Calculated properties

Ba2BiBr (R-3m), ε_biax = -2% in the (0001) plane / HSE06 hybrid DFT / computed band gap: 1.34 eV
GaHSiSr (P3m1), ε_biax = -1.2% in the (10-10) plane / GGA-PBEsol / computed band gap: 0.22 eV
Mg2Cu4SiGeS6Se2 (Cm), at 5 GPa / DSH / computed band gap: 2.80 eV
Cl (Cmce), +2.25% uniaxial strain along [100] / QSGW (remark: doubtful: the step to a band edge, which was taken from another method's bands, may not hold here) / computed band gap: 7.45 eV
BaCl6Co2 (P-31m) / TASK / computed band gap: 0.00 eV
Cl3FK2V (Immm), antiferromagnetic order between adjacent (001) planes / HSE12s / computed band gap: 4.19 eV
Ru5Si4Ta (P4/mmm) / r2SCAN meta-GGA / computed band gap: 0.00 eV
BiP (R3m), at p = 0.5 GPa / HSE06 hybrid DFT (remark: doubtful) / computed band gap: 0.25 eV
Al4Au3GeLa2 (P-4m2) / HSE12+SOC / computed band gap: 0.00 eV
AuGaS2 (P42/m), on the lattice of AuAlS2 / M05-2X / computed band gap: 6.56 eV
MnOs4V5 (P4/mmm), cell parameters taken from V5MnFe4 / HISS / computed band gap: 0.00 eV
alpha-N (Pa-3), +1.5% shear strain between [001] and [110] / DD-r2SCANH / computed band gap: 14.49 eV; vs expt.: N2 (Pa-3): optical gap 8.5 eV (film, 6 K, VUV absorption)